* HfTiTa₄ (F4̄3m): r2SCAN+rVV10+SOC DOS within ~0.2 eV of E_F 2.110 states/eV per atom
* InGaY₂N₄ (R3m): r2SCAN meta-GGA softest optical mode frequency at q = 0 (negative if unstable) 44.34 1/cm
* In₃GaO₆ (R3): DFT (PBEsol) formation energy -1.68 eV atom⁻¹
* Nb₃N (P6̄m2): HISS theoretical E_g 0.00 eV
* Mg₄GeSiO₈ (P3m1): TASK theoretical minimum direct band gap 6.126 eV
* Cu₆SnWSe₇S (R3m): HSE06 hybrid DFT ΔH_mix relative to Cu₆SnWSe₈ (F4̄3m) and Cu₆SnWS₈ (F4̄3m) 7.733 meV/atom
* Sc2ZrIn (P4/mmm): LDA (VWN) DOS within ~0.2 eV of E_F 1.018 states/eV per atom, mean magnitude of the group velocity on the Fermi surface 2.788 10⁵ m/s
* Ba₂Cd₂Cu₄ZnHg (C222): r2SCAN meta-GGA average volume per atom 22.4 Å3/atom
* Li₂SnSSe₂ (Imm2): DFT (PBEsol) (remark: doubtful) electron band mass 0.27 m_0
* Be₂Mg₂SeTe₃ (P4̄m2): DFT-LDA bulk modulus K 53 GPa
* Al₂In₂BiAsSb₂ (Fmm2): r2SCAN meta-GGA theoretical minimum direct band gap 0.494 eV
* 2H-silver aluminium oxide, [112̄0]–[0001] shear strain: +1.12%: DFT (PBEsol) (remark: without LO-TO splitting) maximum zone-center phonon frequency (no LO-TO splitting) 782 1/cm; vs observed: unstrained AgAlO2 (3-layer polytype, R-3m): highest zone-centre phonon 711 cm⁻¹ (powder, Raman)
* Y₂ZrP₃ (I4/mmm): PET-OMAD-S (machine-learned potential) (remark: without LO-TO splitting) maximum zone-center phonon frequency (no LO-TO splitting) 337 1/cm
* Li₃TaO₄ (trilithium tantalate) (C2/m), (001)-plane biaxial strain: +2%: DFT (PBEsol) (remark: doubtful: two programs disagree under PBEsol) softest optical mode frequency at q = 0 (negative if unstable) 71.22 1/cm
* Zr2VAl3 (R-3m), +1.2% uniaxial strain along [0001]: MS2 net magnetic moment μ 0.25 Bohr magnetons per atom
* Hg5SSe4 (R3m): HSE06 hybrid DFT formation energy -0.30 eV atom⁻¹